First-principles data

Crystal  Space group  Case  measured  Theory  Theoretical band gap [eV]
silver indium telluride  I-42m  +1% biaxial strain in the (110) plane, other dimensions held  unstrained AgInTe2 (I-42d): band gap = 1.04 eV  HSE06  1.7
GeSi7  P3m1  -  -  r2SCANh  1.0
Hf2GeSiO8  C2/m  -  -  B3PW91  3.6
AuCuGa2O4  P-6m2  -  -  HSE06  1.5
CsHg2InSe4  I222  -  -  HSE06  2.5
ZnTe  R3m  -  ZnTe (F-43m): band gap = 2.3 eV (bulk)  PBEsol  1.2
famatinite In0.25Ga0.75As  -  at 3 GPa  In0.25Ga0.75As (alloy, F-43m): band gap = 1.18 eV (film, strained on GaAs, optical measurement)  DD-PBE0  0.9
In2Ga4PAs5  Pmm2  -1.2% uniaxial strain along [001]  -  PBEsol  0.3
Ca2Mg2SnGe  Imma  -  -  HSE06  0.3
lutetium sulfide  R-3  -  Lu2S3 (R-3c): band gap = 3.44 eV (295 K, optical absorption edge)  RS-DDH  3.5
ordered In0.25Al0.75P  Amm2  at 1.5 GPa  -  HSE06  2.0
InAu2Sb  Pm  -1.5% uniaxial strain along [010]  -  PBEsol  0.0
PbZn4Te5  Imm2  -  -  GW (G0W0@r2SCAN)  1.6
YGe3  Cmcm  +2% uniaxial strain along [010]  -  HSE03  0.0
Mo5W4  P-3m1  -  -  r²SCAN  0.0
WInO4  Cmmm  +1% biaxial strain in the (001) plane  -  r²SCAN  0.0